How well do first-principles methods describe C3H5N3O4 (Cc)?

### Highest zone-center phonon (calculated without LO-TO splitting)
| source | value | notes |
|---|---|---|
| lab | 3142 cm⁻¹ | infrared |
| rVV10 | 3246 cm⁻¹ | calculated |
| r²SCAN+D3(BJ) | 3332 cm⁻¹ | calculated |
| PET-MAD-S 1.6+D3(BJ) (machine-learned potential) | 3323 cm⁻¹ | calculated |

### Volume
| source | value | notes |
|---|---|---|
| lab | 9.47 Å³/atom | 173 K, diffraction |
| r²SCAN+rVV10 | 8.95 Å³/atom | calculated |
| r²SCAN+D3(BJ) | 9.129 Å³/atom | calculated |
| rVV10 | 9.261 Å³/atom | calculated |
| PET-MAD-S 1.6+D3(BJ) (machine-learned potential) | 9.107 Å³/atom | calculated |